compound	symmetry	case	lab value	theory	remark	result
Ti8Al7Ge	Immm	close pair	-	LDA	doubtful: it includes the strain energy of another functional's geometry	interaction energy of the pair (negative for attraction) 0.059 eV
La3PdAl3Si2	P31m	neutral N interstitial, 27-atom cell	-	r²SCAN+SOC	-	density of states within about 0.4 eV of the Fermi level 0.417 states/eV per atom
LaYCrN4	P21/m, monoclinic	-	-	MACE-MPA-0 (machine-learned potential)	-	volume 14.6 Å³ per atom
Ba3Se2Po	P-3m1, trigonal	(10-10) facet, 12.3 Å thick layer	-	optB88-vdW	doubtful: it includes the strain energy of another functional's geometry	surface energy 0.93 J/m²
Sn2STe	Pmc21, orthorhombic	(010) facet, 13.8 Å thick layer	-	HSE06	doubtful: the cells may differ in a second way, such as a distortion that only some of them made, so their differences needn't come from the stated change	computed smallest direct gap 0.868 eV
In4GaP5	I-4, tetragonal	neutral V_In, 30-site supercell	undoped Ga0.2In0.8P (alloy, F-43m): band gap = 1.54 eV (single crystal, 300 K, direct, absorption)	DD-r²SCANH	-	computed widest gap near the Fermi level 0.711 eV; computed gap between filled and empty levels 0.545 eV; net spin moment of the cell 3 μB; largest spin moment on one atom 0.447 μB
Ce4N2Se3	C2/c, monoclinic	(110) facet, 7.8 Å thick layer	-	PBEsol	-	work function 3.10 eV
KNaSn2Cl6	R3	neutral K-on-Sn antisite (6-fold site), 30-atom cell, from the pure elements	-	PBEsol	-	formation energy -1.43 eV
ScHf6N8	Fm-3m	neutral Hf vacancy, 30-atom cell, from the pure elements	-	HSE06	doubtful: it includes the strain energy of another functional's geometry	formation energy 5.24 eV
VSnS4	Imma, orthorhombic	-	-	HSE06	doubtful: it includes the strain energy of another functional's geometry	formation energy -0.66 eV per atom
CaZn4Al2	I4/mmm, tetragonal	-	-	HISS	-	density of states within about 0.4 eV of the Fermi level 0.337 states/eV per atom
Mg3ScNi4	P4/mmm, tetragonal	(110) facet, 10.9 Å thick layer	-	r²SCAN	-	mean distance to the nearest neighbour 2.574 Å; distance between the film's outermost nuclei 9.095 Å; shortest distance between two atoms 2.474 Å
InSe3	P1, triclinic	two-dimensional crystal, number of layers: 2	-	r²SCAN+D3(BJ)-ATM	-	computed smallest direct gap 0.939 eV
TiAl3-type Pd3In	-	Sc_Pd (site 2 of 2), 1-in-24 replacement	-	HSE06	doubtful: it includes the strain energy of another functional's geometry	substitution energy -1.47 eV
Co2Pd2Ni5	C2/m, monoclinic	(100) facet, 10.2 Å thick layer	-	r²SCAN	-	work function 4.44 eV
Mg2AgO6I	R3, rhombohedral	-	-	PBEsol+U	-	computed widest gap near the Fermi level 1.961 eV; computed gap between filled and empty levels 0.696 eV
K2PtCl6-type Rb2HfCl6	-	(111) facet, 11.7 Å thick layer	-	PBEsol	-	electron affinity 2.77 eV
FePO4	C2221, orthorhombic	-	FePO4 (Pnma): ordered moment = 4.15 μB (for Fe, at 2 K, by neutron diffraction, on a powder)	r²SCAN	not the ground state	largest spin moment on one atom 3.930 μB
RbHI2	I4/mcm	-	-	MACE-MPA-0 (machine-learned potential)	-	bulk modulus 10 GPa
GaAlGe	F-43m, cubic	(110) facet, 6.6 Å thick layer	-	mBEEF	doubtful: it includes the strain energy of another functional's geometry	surface energy 0.71 J/m²
NbAs2	C2/m	Ga substituting for As (8-fold site), 1 in 24	-	PBEsol	-	substitution energy 1.49 eV
NbO	Pm-3m, cubic	C_O, 1-in-12 replacement	-	r²SCAN	-	lattice constant a 4.228 Å; mean distance from the doped site to its 4 nearest neighbours 2.077 Å; change in volume per atom 0.738 %
TiFeCoIn	F-43m	-	-	HSE06	-	computed band gap 0.85 eV
Ta2Ni3Zn	P63/mmc	-	-	PBEsol	-	volume 12.9 Å³ per atom
Bi6TeO12	R-3, rhombohedral	Ge_Bi, Ge doping level: 8.33%	-	PBEsol	-	net spin moment of the cell 1 μB; largest spin moment on one atom 0.140 μB
VNiGa	P63/mmc, hexagonal	(11-20) facet, 6.2 Å thick layer	-	HSE06	doubtful: it includes the strain energy of another functional's geometry	surface energy 1.96 J/m²
AgIn4	I4/m, tetragonal	(110) facet, 19.5 Å thick layer	-	PBEsol	doubtful: the cells may differ in a second way, such as a distortion that only some of them made, so their differences needn't come from the stated change	surface energy 0.52 J/m²
PtCu6	I4/mmm, tetragonal	(001) facet, 11.4 Å thick layer	-	PBEsol	-	computed band gap 0.00 eV
TiNbRu2	P4/mmm, tetragonal	Ta_Nb, 1-in-8 replacement	-	r²SCAN	doubtful: the cells may differ in a second way, such as a distortion that only some of them made, so their differences needn't come from the stated change	mean distance from the doped site to its 14 nearest neighbours 2.887 Å
ZrPd2Cu	Pmmn, orthorhombic	(100) facet, 4.6 Å thick layer	-	HISS+SOC	-	density of states within about 0.2 eV of the Fermi level 0.395 states/eV per atom
BaO6Cl2	Fdd2	-	-	HSE06	-	computed smallest direct gap 7.394 eV
1T-Ta2CS2	P-3m1	-	-	LDA	-	density of states within about 0.2 eV of the Fermi level 0.257 states/eV per atom